Simulation summary

With r2SCAN, we obtain for Ta3W (space group Immm) a lattice constant a of 3.256 Å, a lattice constant b of 4.626 Å, a lattice constant c of 9.262 Å, a density of 17.30 g/cm³ and a mean distance to the nearest neighbour of 2.778 Å.

With HSE06, we obtain for BaSeP2O8 (space group C2/m, #12) (-1.5% (001) biaxial strain) a lattice constant a of 8.041 Å, a lattice constant b of 5.149 Å, a lattice constant c of 7.976 Å, a density of 4.102 g/cm³, a mean distance to the nearest neighbour of 1.665 Å and a shortest distance from P to its first shell of neighbours of 1.506 Å.

Calculations on In3PSb2 (space group Cm, #8) with PBEsol (remark: doubtful: the cells may differ in a second way, such as a distortion that only some of them made, so their differences needn't come from the stated change) yield a lattice constant a of 6.350 Å and a β of the conventional cell of 95.89 °.

Calculations on Zr2Fe3Ni (space group R-3m, #166) with r2SCAN (remark: not the ground state) yield a lattice constant a of 4.958 Å, a lattice constant c of 12.40 Å, a density of 7.709 g/cm³ and a mean distance to the nearest neighbour of 2.629 Å.

With r2SCAN, we obtain for IrTi7 (space group Fm-3m, #225) a lattice constant a of 8.088 Å, a density of 6.619 g/cm³, a mean distance to the nearest neighbour of 2.860 Å and a shortest distance from Ir to another atom of 2.860 Å.

With PBEsol, we obtain for Cu2Sn2Te3 (space group P21/c, #14) (at p = 4 GPa) a lattice constant a of 6.403 Å, a lattice constant b of 8.719 Å, a lattice constant c of 6.755 Å, a density of 7.917 g/cm³, a mean distance to the nearest neighbour of 2.665 Å and a shortest distance from Cu to its first shell of neighbours of 2.603 Å.

With PBEsol, we obtain for Fe2CoNi (space group P-6m2, #187) a lattice constant a of 2.469 Å, a lattice constant c of 8.097 Å, a density of 8.908 g/cm³ and a mean distance to the nearest neighbour of 2.469 Å.

Calculations on IrCo3Al4 (space group P4/mmm, #123) with r2SCAN yield a lattice constant a of 2.878 Å, a lattice constant c of 11.43 Å, a density of 8.362 g/cm³ and a mean distance to the nearest neighbour of 2.474 Å.

With r2SCAN+D3(BJ), we obtain for VPtSe3Te (space group Cm, #8) (+1% (100) biaxial strain) a lattice constant a of 13.03 Å, a lattice constant b of 3.712 Å, a lattice constant c of 6.109 Å, a density of 7.588 g/cm³, a mean distance to the nearest neighbour of 2.492 Å and a shortest distance from Te to its first shell of neighbours of 2.635 Å.

Calculations on Cu2HgSnS4 (space group I-42m) (at 8 GPa) with r2SCAN yield a lattice constant a of 5.429 Å, a lattice constant c of 10.59 Å, a density of 6.117 g/cm³, a mean distance to the nearest neighbour of 2.284 Å, a shortest distance from S to its first shell of neighbours of 2.232 Å and a longest distance from S to its first shell of neighbours of 2.497 Å. Experimentally, Cu2HgSnS4 (I-42m) at ambient pressure has a = 5.582, c = 10.893 Å (powder XRD). Experimentally, Cu2HgSnS4 (tetragonal, I-42m) at ambient pressure has a density of 5.56 g/cm³.

Calculations on orthorhombic silver aluminum oxide with r2SCAN yield a lattice constant a of 5.392 Å, a lattice constant b of 6.968 Å, a lattice constant c of 5.421 Å, a density of 5.441 g/cm³, a mean distance to the nearest neighbour of 1.904 Å and a shortest distance from Al to its first shell of neighbours of 1.755 Å. As measured, it has a = 5.431, b = 6.98, c = 5.375 Å (diffraction, on the paper's own axes).

With PBEsol, we obtain for CoAg2Ni6Cu6 (space group Fmm2, #42) (at p = 2 GPa) a lattice constant a of 3.610 Å, a lattice constant b of 10.84 Å, a lattice constant c of 17.61 Å, a density of 9.718 g/cm³, a mean distance to the nearest neighbour of 2.451 Å and a shortest distance from Ag to its first shell of neighbours of 2.520 Å.